1. orthorhombic BaSm2CoO5 (Imm2): r2SCAN+U (remark: 4f moments left out) maximum on-site magnetic moment 2.46 μB, net magnetization 0.00 T, energy of the lowest non-ferromagnetic order relative to the ferromagnetic state -53 meV per magnetic atom
2. orthorhombic Cs2VF6 (Cmcm): r2SCAN+U (remark: the magnetic order is undecided) maximum on-site magnetic moment 0.76 μB, net magnetization 0.07 T, energy of the lowest non-ferromagnetic order relative to the ferromagnetic state 0.0 meV per magnetic atom
3. tetragonal ordered ScHf0.5Ti0.5Sn (P-4m2): r2SCAN maximum on-site magnetic moment 0.97 μB, net magnetization 0.00 T, magnitude of the spin polarisation P at the Fermi energy 0.00 %, energy of the lowest non-ferromagnetic order relative to the ferromagnetic state -30 meV per magnetic atom
4. orthorhombic MnMoN2 (Pbcm): r2SCAN maximum on-site magnetic moment 3.81 μB, net magnetization 0.00 T, energy of the lowest non-ferromagnetic order relative to the ferromagnetic state -307 meV per magnetic atom
5. tetragonal Fe3Pd4Cu (P4/mmm): r2SCAN maximum on-site magnetic moment 3.31 μB, net magnetization 1.15 T, magnitude of the spin polarisation P at the Fermi energy 58 %, energy of the lowest non-ferromagnetic order relative to the ferromagnetic state 5 meV per magnetic atom
6. Fe7Ir (Im-3m): r2SCAN maximum on-site magnetic moment 2.92 μB, net magnetization 2.38 T, magnitude of the spin polarisation P at the Fermi energy 66 %, energy of the lowest non-ferromagnetic order relative to the ferromagnetic state 159 meV per magnetic atom
7. tavorite lithium manganese hydroxyphosphate: r2SCAN maximum on-site magnetic moment 3.33 μB, net magnetization 0.00 T, energy of the lowest non-ferromagnetic order relative to the ferromagnetic state -5 meV per magnetic atom
8. Mn3Pt (P63/mmc): r2SCAN maximum on-site magnetic moment 3.95 μB, net magnetization 0.73 T, magnitude of the spin polarisation P at the Fermi energy 22 %, energy of the lowest non-ferromagnetic order relative to the ferromagnetic state -209 meV per magnetic atom [measured: Mn3Pt (Cu3Au type, Pm-3m): ordered moment = 3 μB (for Mn, 77 K, atomically ordered)]
9. triclinic Ni6O7 (P1): HSE06 (remark: the magnetic order is undecided) maximum on-site magnetic moment 1.68 μB, net magnetization 0.19 T
10. CdMnGa4Se8 (P-4): r2SCAN+rVV10 maximum on-site magnetic moment 4.30 μB, net magnetization 0.00 T, energy of the lowest non-ferromagnetic order relative to the ferromagnetic state -6 meV per magnetic atom
11. Cr2AlC MAX phase (P63/mmc): r2SCAN maximum on-site magnetic moment 1.32 μB, net magnetization 0.00 T, magnitude of the spin polarisation P at the Fermi energy 0.00 %, energy of the lowest non-ferromagnetic order relative to the ferromagnetic state -76 meV per magnetic atom
12. monoclinic iron(III) tantalate (P2/c): r2SCAN maximum on-site magnetic moment 3.92 μB, net magnetization 0.00 T, energy of the lowest non-ferromagnetic order relative to the ferromagnetic state -25 meV per magnetic atom [measured: FeTaO4 (P42/mnm): ordered moment = 2.96 μB (for Fe, 77 K)]
13. CsCl-type FeCo: r2SCAN maximum on-site magnetic moment 3.09 μB, net magnetization 2.46 T, magnitude of the spin polarisation P at the Fermi energy 17 %, energy of the lowest non-ferromagnetic order relative to the ferromagnetic state 339 meV per magnetic atom [measured: ordered moment = 2.9 μB (for Fe, ordered alloy, neutron diffraction and magnetometer), saturation magnetisation = 2.433 T (wairauite)]
14. wolframite nickel tungstate: HSE06 maximum on-site magnetic moment 1.72 μB, net magnetization 0.00 T, energy of the lowest non-ferromagnetic order relative to the ferromagnetic state -8 meV per magnetic atom [measured: ordered moment = 2.25 μB (single crystal, for Ni, single-crystal neutron diffraction)]
15. hexagonal V5P3 (P63/mcm): r2SCAN (remark: the magnetic order is undecided) maximum on-site magnetic moment 0.75 μB, net magnetization 0.01 T, magnitude of the spin polarisation P at the Fermi energy 1 %, energy of the lowest non-ferromagnetic order relative to the ferromagnetic state -2 meV per magnetic atom
16. hexagonal Sc2In (P63/mmc): r2SCAN (remark: the magnetic order is undecided) maximum on-site magnetic moment 0.42 μB, net magnetization 0.16 T, magnitude of the spin polarisation P at the Fermi energy 81 %, energy of the lowest non-ferromagnetic order relative to the ferromagnetic state 1 meV per magnetic atom